{"formula": "MoSe4W", "sg": "P-6m2", "case": "+4.5% biaxial strain in the (0001) plane", "xc": "PBE+D3(BJ)", "lowest optical phonon at the zone centre (negative if imaginary) [cm⁻¹]": 25.63}
{"formula": "GeO4Sn", "sg": "Pmn2_1", "xc": "GW (G0W0@PBE)", "computed band gap [eV]": 2.6}
{"formula": "LaLuAl2O6", "sg": "R32", "xc": "PBEsol", "remark": "without LO-TO splitting", "highest zone-center phonon [cm⁻¹]": 759}
{"formula": "Al2O3", "sg": "R3m", "case": "+0.75% biaxial strain in the (0001) plane", "xc": "r2SCAN", "energy relative to the unstrained cell [meV/atom]": 1.847, "mean in-plane stress, positive in tension [GPa]": 4.300}
{"formula": "CSiTi2", "sg": "R-3m", "case": "at 2 GPa", "xc": "r2SCAN", "density of states within about 0.2 eV of the Fermi level [states/eV per atom]": 0.435, "mean Fermi velocity [10⁵ m/s]": 4.252}
{"formula": "Hf2O5Rb2", "sg": "P4/mmm", "xc": "PBEsol", "density [g/cm³]": 6.962, "mean distance to the nearest neighbour [Å]": 2.211, "lattice constant a [Å]": 4.021, "lattice constant c [Å]": 8.966, "mean distance from the Hf site to its 5 nearest neighbours [Å]": 2.037}
{"formula": "GeSeSn3Te3", "sg": "R3m", "case": "-1% biaxial strain in the (0001) plane", "xc": "PET-OMat-S (machine-learned potential)", "energy relative to the unstrained cell [meV/atom]": 0.698, "mean in-plane stress, positive in tension [GPa]": -0.365}
{"formula": "half-Heusler LiPZn", "xc": "PBEsol", "remark": "without LO-TO splitting", "highest zone-center phonon [cm⁻¹]": 379, "experimental value": "highest zone-centre phonon = 363 cm⁻¹ (Raman scattering)"}